When Ag$_{3}$Ba [Pmmn] is calculated with DFT (r2SCAN), the EFG tensor eigenvalue V$_{zz}$ for Ba is -6.16 ×10²¹ V/m², the quadrupole asymmetry parameter for barium is 0.51, the unsigned quadrupole coupling constant (QCC) of Ba is 35.1 MHz and the position of the highest-frequency peak in the barium NQR spectrum is 18.3 MHz.

Measurements on ScNH3Cl3 (P-1) find a volume of 17.13 Å³/atom (diffraction). We ran r2SCAN+rVV10 on ScNH$_{3}$Cl$_{3}$ [P-1] and found that its cell volume per atom is 16.6 Å³ per atom.